Simulation summary

- CsTiO₆Cl (P312, trigonal): r²SCAN ε(0) 12.4
- KBrCl₂ (R-3m, rhombohedral), +1.5% shear strain between [1-100] and [0001]: r²SCAN ε(0) 6.1
- Rb5CuSb2 (R-3m): GGA-PBEsol (remark: doubtful) ε(0) 14.8
- Sn₂SeS₃ (R-3m, rhombohedral): GGA-PBEsol (remark: doubtful) ε(0) 14.7
- MgZn5Te6 (P3m1): GGA-PBEsol (remark: doubtful) ε(0) 10.9
- Fr₂NaGaF₆ (Fm-3m, cubic): GGA-PBEsol ε(0) 8.5
- AlPO3Se (P1): GGA-PBEsol ε(0) 5.2
- RbInC₂O₆ (R-3, rhombohedral): r²SCAN ε(0) 6.9
- Mg₄BrClI₆ (Cm, monoclinic): r2SCAN+D3(BJ)-ATM ε(0) 6.8
- CuMgZnAlS4 (I-4): r²SCAN ε(0) 7.6
- SrCaPb2TeSe2S (Pm): GGA-PBEsol ε(0) 28.4
- SrPdH₆ (R-3m, rhombohedral), -2.25% uniaxial strain along [0001], other dimensions held: GGA-PBEsol ε(0) 13.9
- Ba₃P₂O₈ (R-3m, rhombohedral): GGA-PBEsol ε(0) 16.1
- α-Bi2O3 (P21/c), at 10 GPa: GGA-PBEsol ε(0) 31.7; vs experimental value: Bi2O3 (P21/c) at ambient pressure: static permittivity 18.2 (298 K, at 2 MHz)
- scheelite-type yttrium orthovanadate (I4₁/a, tetragonal), -3% biaxial strain in the (100) plane: GGA-PBEsol ε(0) 16.9; vs experimental value: unstrained YVO4 (I41/amd): static permittivity 11.03 (polycrystal, microwave TE01δ resonator)
- Zn4S2SeTe (Pm), -0.8% uniaxial strain along [100]: GGA-PBEsol (remark: doubtful) ε(0) 10.0